Q: What does r²SCAN+rVV10 give for SrLu2Se4 (Pnma)?
A: The mean atomic volume is 26.3 A^3/atom.

Experiment gives CdSe2O5 (C2/c) a volume of 14.89 Å³/atom (298 K, diffraction).
Q: What does r²SCAN+rVV10 give for CdSe2O5 (C2/c)?
A: The mean atomic volume is 14.7 A^3/atom.

Q: What does r²SCAN+rVV10 give for Cd6ZnSb2Te4 (C2)?
A: The mean atomic volume is 32.1 A^3/atom.

Q: What does r²SCAN+rVV10 give for NaTlSr₃O₄ (R-3m, No. 166)?
A: The mean atomic volume is 17.4 A^3/atom.

Q: What does HSE06 give for Sc3InO6 (Ibca)?
A: The mean atomic volume is 12.2 A^3/atom.

Task: estimate the r²SCAN+rVV10 result for K2Sr3O4 (R-3m).
Answer: mean atomic volume 18.5 A^3/atom

Task: estimate the r2SCAN result for HfZrCuZn₂Al (Cm, No. 8).
Answer: mean atomic volume 16.2 A^3/atom

Task: estimate the r2SCAN result for Li₄SrCa₃Al₄N₈ (P1, No. 1).
Answer: mean atomic volume 11.7 A^3/atom